Task: estimate the rVV10 result for face-centered cubic Ar.
Answer: m_e* 0.54 m_e
Experimentally, it has an electron mass of 0.5 m_e (solid, from Wannier series of Xe impurity, impurity exciton spectra).

Q: What does r2SCAN give for V3Mo3RhGa (space group R3)?
A: The lattice parameter a is 6.891 Å, the unit-cell edge length c is 8.359 Å, the crystal density is 8.888 g/cm^3 and the average nearest-neighbor distance is 2.480 Å.

Q: What does r2SCAN give for Y2Ni4AlSi3 (space group P-4m2)?
A: The DOS near E_F (about ±0.2 eV) is 0.507 states/eV per atom.

Q: What does LDA give for Li5IrO4 (space group C2/m)?
A: The average volume per atom is 10 A^3/atom.

Task: estimate the PBEsol result for Zn3Ga2Se6 (space group R3) (+2% (10-10) biaxial strain).
Answer: average volume per atom 24 A^3/atom

Task: estimate the LDA result for SrFeCr2O8 (space group P-3m1) (+2% uniaxial strain along [11-20], other dimensions held).
Answer: net magnetic moment μ 0.3 Bohr magnetons per atom

Q: What does r2SCAN give for ordered Cs0.75K0.25F (space group R3m)?
A: The average volume per atom is 26 A^3/atom.

Task: estimate the rev-vdW-DF2 result for rock-salt HfN (space group Fm-3m).
Answer: elastic stiffness coefficient c44 114.0 GPa, ν (Hill average) 0.261, isotropic aggregate V_P 5.937 km s⁻¹, v_t (polycrystal) 3.378 km s⁻¹ and θ_D from elastic constants 496.4 K
Experimentally, it has a C44 of 150 GPa (rock salt), a Poisson's ratio of 0.25 (cubic) and a Debye temperature of 421 K (calorimetric).

Task: estimate the SevenNet-l3i5 (machine-learned potential) result for Co3FePdNi3 (space group P4mm).
Answer: average volume per atom 12 A^3/atom

Task: estimate the r2SCAN result for In3Al2BP6 (space group P3m1) (at 4.5 GPa).
Answer: ΔV/V_0 -4.917 %

Task: estimate the PBEsol result for Ba4NiTaO8 (space group Cmmm).
Answer: ΔE_f -2.6 eV/atom

Task: estimate the r²SCAN+rVV10 result for IrAg2Cu2Al5 (space group Cm).
Answer: DOS near E_F (about ±0.2 eV) 0.261 states/eV per atom

Q: What does HSE06 give for HfTaNbWC4 (space group Cm) (-0.5% uniaxial strain along [001])?
A: The calculated energy band gap is 0.0 eV.

Task: estimate the HISS result for MnPd2Al4 (space group R-3m) (alternating spin-up and spin-down (10-11) planes) (remark: doubtful: it includes the strain energy of another functional's geometry).
Answer: E − E_FM (FM-initialized reference) 123.6 meV per Mn atom

Q: What does PBEsol give for Ba3SiSe (space group Imma)?
A: The incompressibility is 26 GPa.

Task: estimate the rev-vdW-DF2 result for Sn5S6 (space group R-3m).
Answer: average volume per atom 24 A^3/atom

Task: estimate the optB88-vdW result for SnPb4Se5 (space group R-3m) (remark: doubtful: it includes the strain energy of another functional's geometry).
Answer: ΔE_f -0.6 eV/atom

Task: estimate the HSE06+D3 result for SO2 (space group Aea2) (at p = 1 GPa).
Answer: average volume per atom 17 A^3/atom
Experiment gives SO2 (Aea2) at ambient pressure a volume of 18.45 Å³/atom (143 K, diffraction).

Task: estimate the MACE-MPA-0 (machine-learned potential) result for NaBa2O6Br (space group Fm-3m).
Answer: average volume per atom 14 A^3/atom

Task: estimate the PBEsol result for ordered Ba0.25Ca0.75O (space group Cmmm).
Answer: calculated energy band gap 2.6 eV

Q: What does LDA give for HgSbP (space group R3m)?
A: The average volume per atom is 24 A^3/atom.

Q: What does SOGGA give for cubic TiF3?
A: The net magnetic moment μ is 0.2 Bohr magnetons per atom.

Q: What does MS1 give for ThSnTe3 (space group P21/m)?
A: The average volume per atom is 34 A^3/atom.

Task: estimate the MS-B86bl result for PdAuSi4 (space group P4/mmm).
Answer: DOS near E_F (about ±0.2 eV) 0.463 states/eV per atom